Computed values

When 3C-silicon carbide is calculated with DFT (PBE), the V/N is 10 Å³/atom. When it is measured, the volume is 10.35 Å³/atom (diffraction). We ran DFT (PBE) on fcc silver (remark: doubtful) and found that its DOS within ~0.2 eV of EF is 0.271 states/eV per atom. When tetragonal AgAl₃ (P4/mmm, #123) is calculated with DFT (PBE), the V/N is 17 Å³/atom. We ran PBE0 on LiBePS4 (I-4) and found that its computed bandgap energy is 4.6 eV.